Calculated properties

Crystal	Symmetry	Case	Theory	Remark	Result	measured
BaSbS3	P21/c	-	hybrid DFT (HSE06)	-	theoretical band gap 0.53 eV	-
InZnIO6	P4_2nm	-	HSE06+D3	-	atomic volume 11.4 Å^3/atom	-
AgH	F-43m	-	r2SCAN+rVV10	-	theoretical Eg^dir 2.72 eV	-
InCu2YP2	P-3m1	(0001) surface plane, another termination	DFT (r2SCAN)	-	γ_surf 0.27 J m⁻²	-
Be3Li2S4	P-4m2	-	DFT (r2SCAN)	-	atomic volume 14.1 Å^3/atom	-
BiAgCs2Cl6 double perovskite	-	-	vdW-DF3-opt2	-	magnetic moment 0.00 μB/atom	-
Ag2CeBa2S5	C2/m	-	r2SCAN+rVV10	-	atomic volume 25.2 Å^3/atom	-
Li2MgCl4	Imma	-	r2SCAN+U, scaled to measurement	-	Eem(Mn²⁺) from r²SCAN+U 1.96 eV	-
Sn2Rb2O3	P2_1	-	r2SCAN+rVV10	-	magnetic moment 0.00 μB/atom	-
CaLaTeI3	P21/m	(001) surface	r2SCAN+rVV10	-	γ_surf 0.11 J m⁻²	-
HO–Si(O)(O)–NH–Si–CH3 dimer on a +0.5% strained surface	-	-	VASP (PBE, half hole)	-	Si 2p core-level shift of the left atom 3.52 eV; shift in 2p binding energy of the Si atom on the right 0.93 eV	-
Rb3WO4F	I4/mcm	-	DFT (r2SCAN)	without LO-TO splitting	highest Γ-point phonon frequency 945 1/cm	-
NaOH	P21	-	hybrid DFT (HSE06)	-	theoretical Eg^dir 5.78 eV	-
PdScY2	Pnma	-	DFT (PBE)	-	density 5.28 g/cm^3; decomposition energy (negative if stable) 33 meV per atom; cohesive energy 4.50 eV atom⁻¹; DOS at the Fermi level 1.13 per eV per atom	-
Mo3Sc2Ge4	Pnma	H interstitial	DFT (r2SCAN)	-	Eb of one added H atom -0.27 eV; relaxation volume Ω_rel of an interstitial hydrogen atom 2.1 Å3; change in total cell magnetisation on addition of one hydrogen atom 0.00 μB	-
boron-doped silicon with a dopant concentration of 10^20.7 cm⁻³, grown at 900 °C under a hydrogen partial pressure of 10^−2.5 bar and subsequently annealed at 400 °C	-	-	our DFT code (r2SCAN)	an upper limit	base-10 logarithm of the compensating charge per cubic centimeter 12	-
KBeAs	P4/nmm	-	r2SCAN+rVV10	-	heat of formation -0.48 eV atom⁻¹	-
olivine-type SnMg2Se4	-	-	r2SCAN+rVV10	-	atomic volume 25.0 Å^3/atom	-
Zr3Al	Pm-3m	(111) surface	DFT (PBE)	-	γ_surf 1.70 J m⁻²	-
GaMgY	P-62m	-	DFT (PBE)	-	atomic volume 22.7 Å^3/atom	volume 22.47 Å³/atom (293 K, diffraction)
TlBiO2(NO3)2	P2/c	-	r2SCAN+rVV10	-	heat of formation -0.66 eV atom⁻¹	-
Ag/Ag(100) at 260 K and 0.02 ML/s	-	-	PBE hop and exchange barriers with kinetic Monte Carlo	-	proportion of atoms entering the seed by place exchange 0.0 %	-
Ir2CsB2	I4/mmm	-	r2SCAN+rVV10	-	density 8.82 g/cm^3; decomposition energy (negative if stable) -72 meV per atom; cohesive energy 5.97 eV atom⁻¹; DOS at the Fermi level 0.27 per eV per atom	-
AlZrTe	P4/nmm	(001) surface	r2SCAN+rVV10	-	γ_surf 0.48 J m⁻²	-
NbAg3Se4	P-43m	-	derived from our DFT code (HSE06), and from the study of doping limits (r2SCAN+rVV10, against HSE06's band edges)	-	energy difference between the n-type and p-type doping limits 1.21 eV	-
In2Ba3O5Cl2	I4/mmm	(001) surface plane	r2SCAN+rVV10	-	ionisation energy I at the semilocal level 5.61 eV; semilocal electron affinity χ = E_vac − EC 3.37 eV	-
(Ga, Sn)-codoped Ge (N_Ga = 10^20.28 cm⁻³, N_Sn = 10^20.5 cm⁻³, T_growth = 870 °C)	-	-	VASP (PBEsol with hybrid band edges)	-	decimal logarithm of the hole number density per cubic centimetre 20.28; acceptor energy level 0.00817 eV; base-10 logarithm of the compensating charge per cubic centimeter 14.28; log₁₀(solubility/cm⁻³) 20.65; supersaturation Δμ -0.254 eV	-
AuPt2CsS4	Cmmm	(001) surface plane, another termination	r2SCAN+rVV10	-	γ_surf 0.26 J m⁻²	-
calcium-doped CuScO2 with a dopant concentration of 10^16 cm⁻³, grown at 1100 °C with anion and copper shares of 1 and 0.5 respectively	-	-	VASP (PBEsol)	-	acceptor energy level 0.256 eV	-
Pt2CsGe2	I4/mmm	-	DFT (PBE)	-	atomic volume 26.1 Å^3/atom	-
LaCoNi3Zn	P-6m2	-	DFT (r2SCAN)	-	maximum magnetic moment on an individual atom 1.69 μB; saturation magnetisation μ_0M_s 0.27 T; absolute value of the spin polarization at EF 41 %	-
ZrO2: monoclinic ZrO2 with 1 C and 2 Si added, and 2 Zr removed, structure 86fc11	-	-	our DFT code (PBEsol)	-	energy relative to the starting structure -0.82 eV	-